Computed values

- rhombohedral Sb (space group R-3m), at 3 GPa: PET-OMAD-S (machine-learned potential) volume 27.9 Å³ per atom [measured: Sb (R-3m) at ambient pressure: volume 29.99 Å³/atom (78 K, diffraction)]
- MoTe2 (molybdenum ditelluride), isolated sheet, biaxial in-plane strain ε = +4%: LDA lowest optical phonon at the zone centre (negative if imaginary) 117.2 cm⁻¹
- InGaSe2, isolated sheet: PBE0@PBE calculated band gap 3.02 eV
- Cs2Ge2Cl5Br (space group Cmmm, no. 65): r²SCAN calculated band gap 0.69 eV